Task: estimate the DFT (r2SCAN) result for Th2GeAs in R-3m.
Answer: ΔEf -1.3 eV/atom

Task: estimate the r²SCAN+rVV10 result for orthorhombic KCaI₂Br in No. 63.
Answer: electron band mass 0.65 m_0

Experimentally, AlAsO4 (P3121) has a volume of 13.61 Å³/atom (173 K, diffraction).
Q: What does hybrid DFT (HSE06) give for tetragonal AlAsO₄ (aluminium arsenate) in No. 82?
A: The V/N is 17 Å^3/atom.

Task: estimate the DFT (r2SCAN) result for RbVB2O6 in Pmn21.
Answer: V/N 13 Å^3/atom

Task: estimate the DFT (PBEsol) result for Lu2CSb in P63/mmc.
Answer: mean linear thermal expansion coefficient at 300 K (full QHA, PBEsol) 10.4 10⁻⁶/K and proportion of the positive thermal expansion contribution cancelled by negative-Grüneisen phonons at 300 K in PBEsol 0.0 %

Task: estimate the Boltzmann equation in PET-MAD, on a structure that the potential relaxed and DFT didn't result for orthorhombic Rb₂PdPt₂Se₄ in No. 69 (temperature: 300).
Answer: Tr(κL)/3 at 300 K (BTE, ML interatomic potential) 0.77 W m-1 K-1, phonon thermal conductivity in the direction of highest conductivity at 300 K from Boltzmann transport calculations with an ML potential 1.37 W m-1 K-1, lattice thermal conductivity along the least conductive direction at 300 K (BTE, machine-learned potential) 0.21 W m-1 K-1, lattice thermal conductivity anisotropy ratio κ_max/κ_min at 300 K (BTE, machine-learned potential) 6.67, mean phonon thermal conductivity κph at 300 K for isotopically pure material (Boltzmann transport, machine-learned force field) 0.78 W m-1 K-1 and average phonon linewidth-to-frequency ratio at 300 K from the Boltzmann transport equation with a machine-learned interatomic potential 3.8 %

Q: What does r²SCANh give for NbMoO5(OH) in Pc?
A: The net magnetization is 0.0 μB/atom.

Q: What does PBEsol, for the best-conducting or the mean polarisation give for trigonal Cd₃Si₈C₈ in No. 156 (wavelength: 450, thickness: 10) (remark: above a zero of ε1 at 1.55 eV that is too damped to count)?
A: The lowest plasmon energy (best-conducting or mean polarization) is 2.67 eV.